PBE+D3(BJ) gives HfSnS2Se2 in Pm (+1.6% biaxial strain in the (100) plane) a longest distance from S to its first shell of neighbours of 2.766 Å and a strain normal to the (100) plane of -2.572 %.

PBE+rVV10L gives an atomically thin sheet of SnZrTiS6 an ionization potential of 6.41 eV.

r²SCAN predicts that Sr2PbHfO6 in Fm-3m has a volume of 14.5 Å³ per atom.

r²SCAN predicts that CrSi2 in P6422 (+1.2% uniaxial strain along [0001]) has a volume of 11.7 Å³ per atom. When unstrained CrSi2 (P6422) is measured, the volume is 12.02 Å³/atom (diffraction).

PET-MAD-S 1.6+D3(BJ) (machine-learned potential) predicts that orthorhombic In2GaAlSb4 in Pmm2, orthorhombic has a shear modulus (Hill average) of 22.96 GPa, a Young's modulus (Hill average) of 59.22 GPa, a Poisson's ratio (Hill average) of 0.290, a Vickers hardness (empirical estimate) of 3.467 GPa, a longitudinal speed of sound in a polycrystal of 3.803 km/s and a transverse speed of sound in a polycrystal of 2.069 km/s.

PBE+D3(BJ) predicts that a sheet of CdI2 has an ionization potential of 6.23 eV.

LDA+U predicts that Bi2FeAlO6 in R3 has a mean electron mass of 2.36 electron masses.

PET-OMat-S+D3(BJ) (machine-learned potential) predicts that In4GaP5 in Cm (remark: without LO-TO splitting) has a top optical phonon of 356 cm⁻¹.

GGA-PBE gives GaAl2N2Sb in P21 a mean electron mass of 0.28 electron masses.

revPBE gives orthorhombic ZrSnO4 in Pnc2, orthorhombic (remark: doubtful: it includes the strain energy of another functional's geometry) an energy of formation of -2.34 eV per atom.

WC gives Li2AgHF2 in P-3m1 (-1.5% biaxial strain in the (0001) plane) a volume of 9.9 Å³ per atom.

GGA-PBE gives rhombohedral MgY4ScIr2 in R-3m, rhombohedral a density of 7.376 g/cm³, a mean distance to the nearest neighbour of 3.038 Å, a lattice constant a of 5.003 Å, a lattice constant c of 25.21 Å and a mean distance from the Ir site to its 14 nearest neighbours of 3.303 Å.

r²SCAN predicts that trigonal HfZrTiN3 in P3m1, trigonal (-0.8% isotropic strain within the (0001) plane) has a strain normal to the (0001) plane of 0.582 %.

GGA-PBE gives cubic Zr3N4 (zirconium(IV) nitride) in I-43d, cubic a density of 4.872 g/cm³, a mean distance to the nearest neighbour of 2.080 Å, a lattice constant a of 7.660 Å and a mean distance from the Zr site to its 4 nearest neighbours of 2.080 Å. Measurements on Zr3N4 (cubic (c-Zr3N4), I-43d) find a density of 7.15 g/cm³.

GGA-PBEsol predicts that hexagonal CoCu in P-6m2, hexagonal has a density of states within about 0.2 eV of the Fermi level of 1.032 states/eV per atom, a mean Fermi velocity of 3.169 10⁵ m/s, a spin polarisation near the Fermi level of -66.67 % and a largest spin moment on one atom of 1.655 μB.

r²SCAN gives tetragonal MnFeNi6 in P4/mmm, tetragonal ([001] axis strained uniaxially by +3.6%) a density of states within about 0.2 eV of the Fermi level of 0.468 states/eV per atom, a spin polarisation near the Fermi level of -38.56 % and a largest spin moment on one atom of 3.688 μB.

LDA gives hexagonal InAlSe3 in P6_3/mmc, hexagonal (remark: doubtful: it includes the strain energy of another functional's geometry) an energy of formation of -0.57 eV per atom.

r²SCAN gives tetragonal MoHfCN in I-4m2, tetragonal a density of 11.13 g/cm³, a mean distance to the nearest neighbour of 2.159 Å, a lattice constant a of 4.464 Å, a lattice constant c of 9.000 Å and a mean distance from the Mo site to its 6 nearest neighbours of 2.245 Å.

HSE06@PBE predicts that Bi2Te2S in R3m has a calculated band gap of 0.97 eV. As measured, Bi2Te2S (R-3m) has a band gap of 0.22 eV (polycrystal, from the Seebeck coefficient against temperature).

SevenNet-l3i5 (machine-learned potential) gives HfZrGe2O8 in C222 an energy of formation of -2.41 eV per atom.

HSE predicts that triclinic Hf3ZrO8 in P-1, triclinic has a calculated band gap of 6.06 eV.

GGA-PBE predicts that tetragonal Bi2ScAlO6 in P4/mmm, tetragonal (pressure: 8 GPa) has a calculated smallest direct gap of 1.086 eV.

LDA predicts that tetragonal BaTiS3 (barium titanium sulfide) in P4mm, tetragonal (remark: doubtful) has a calculated band gap of 0.00 eV. As measured, BaTiS3 (hexagonal room-temperature phase, P63cm) has a band gap of 0.3 eV (300 K, scanning tunnelling spectroscopy).

r²SCAN predicts that tetragonal LiLaBi2 in P4/nmm, tetragonal ([110] axis strained uniaxially by +1.5%) has a mean transverse strain of -0.598 %.

PET-OMat-S (machine-learned potential) gives orthorhombic Ag5CuSn2 in Pmm2, orthorhombic (ε_biax = -3% in the (010) plane, all other strains zero) an energy relative to the unstrained cell of 18.46 meV/atom and a mean in-plane stress, positive in tension of -5.795 GPa.

GGA-PBEsol predicts that LiMnPO4 in Pnma (remark: not the ground state) has a calculated band gap of 1.97 eV.

r²SCAN predicts that monoclinic Zr3TiO6Te2 in Pm, monoclinic has a mean distance from the Te site to its first shell of neighbours of 2.843 Å.

LAK predicts that rhombohedral LaYAl2O6 in R32, rhombohedral (-0.5% isotropic strain within the (0001) plane) has a calculated band gap of 5.14 eV.

GW (G₀W₀@PBEsol) gives CsRbO in F-43m a calculated band gap of 2.72 eV.

r²SCAN gives trigonal GaBiO4 in P3_121, trigonal a mean electron mass of 0.42 electron masses.

GGA-PBEsol gives trigonal Si3Ge2Sn in P3m1, trigonal (+3.6% isotropic strain within the (0001) plane) a calculated band gap of 0.00 eV.

GGA-PBEsol predicts that cubic Zn4WO7 in F-43m, cubic (remark: doubtful: it includes the strain energy of another functional's geometry) has an energy of formation of -1.62 eV per atom.